Calculated properties

| Formula | Space group | System | Theory | Volume [Å³/atom] | experiment |
|---|---|---|---|---|---|
| cubic Y3ScSb4 | Pm-3m | - | PET-OMAD-S (machine-learned potential) | 27.7 | - |
| hcp rhenium | P6_3/mmc | under 2.5 GPa | rev-vdW-DF2 | 14.7 | Re (P63/mmc) at ambient pressure: volume = 14.71 Å³/atom (diffraction) |